Simulation summary

crystal & space group & theory & remark & incompressibility [GPa] & observed \\
\hline
Ag1 Au1 Pt1 Y1 & I$\bar{4}$m2 & GGA-PBEsol & - & 136 & - \\
Al2 Au1 Nb1 & P4/mmm & GGA-PBEsol & - & 155 & - \\
Mg1 O1 & Pm$\bar{3}$n & r2SCAN meta-GGA & - & 105 & Mg1 O1 (periclase, Fm-3m): bulk modulus = 162 GPa (298 K) \\
Cu1 Mo1 Ni1 Ti3 & I4/mmm & EAM (force field) & - & 132 & - \\
S5 Sb4 & P2$_1$ & PET-OMAD-S+D3(BJ) (machine-learned potential) & - & 24 & - \\
Ag1 Ti4 Zn1 & P4/mmm & MACE-MPA-0 (machine-learned potential) & doubtful: it relaxed to a cell whose proportions differ from the given one's by over 8% & 114 & - \\
OsB & P-6m2 & PET-OMAD-S (machine-learned potential) & - & 348 & bulk modulus = 431 GPa (powder) \\
TaZn2Si & P4/mmm & GGA-PBEsol & - & 149 & - \\
Hf3 N1 & P6$_3$22 & GGA-PBEsol & - & 163 & - \\
H5 K1 Na4 & R$\bar{3}$m & GGA-PBEsol & - & 21 & - \\
Cu1 K1 O2 Rb4 Se1 & P4/mmm & MACE-MPA-0 (machine-learned potential) & - & 22 & - \\
Al10 Ta1 W1 & P312 & PET-OMat-S (machine-learned potential) & - & 112 & - \\
BeLi2Cl4 & I-42m & GGA-PBEsol & - & 18 & - \\
Au5AgZn & P4/mmm & PET-OMAD-S (machine-learned potential) & - & 136 & - \\
Ni5 Pd1 & R32 & SevenNet-l3i5 (machine-learned potential) & - & 199 & - \\
B6 Hf2 Y1 & P6/mmm & r2SCAN meta-GGA & - & 226 & - \\
As1 Ga2 In3 Sb4 & R3m & GGA-PBEsol & - & 48 & - \\
Ag4 Mg3 Ti1 & P4/mmm & HSE06 hybrid DFT & - & 75 & - \\
Ge1 Li2 Pb1 S1 Se3 & Cm & PET-OMat-S (machine-learned potential) & - & 24 & - \\
CaMgTi2O6 & R3 & GGA-PBEsol & - & 155 & - \\
CaHfIrAl & F-43m & BEEF-vdW & - & 121 & - \\
H6 Li3 Na1 Rb2 & C2 & GGA-PBEsol & - & 22 & - \\
Cu1 Pt1 Ta1 & P$\bar{6}$m2 & GGA-PBEsol & - & 244 & - \\
RuGe & Pm-3m & PET-OMAD-S (machine-learned potential) & - & 217 & - \\
Ag1 Cu1 Li1 & P3m1 & GGA-PBEsol & - & 79 & - \\
Li2CaI4 & Cmmm & GGA-PBEsol & - & 17 & - \\
Ca1 Ni1 Si1 & P4/nmm & GGA-PBEsol & - & 68 & - \\
Co3 Fe1 Ga4 & P4/mmm & GGA-PBEsol & - & 201 & - \\
Al2 Ba2 Ge1 Si1 Zn4 & Amm2 & HISS & - & 58 & - \\
Sc4GeSe2S & P2/m & GGA-PBEsol & - & 90 & - \\
Ge1 Ta1 V1 & I4/mmm & GGA-PBEsol & - & 206 & - \\
CsNa2Sb & Fm-3m & GGA-PBEsol & - & 19 & - \\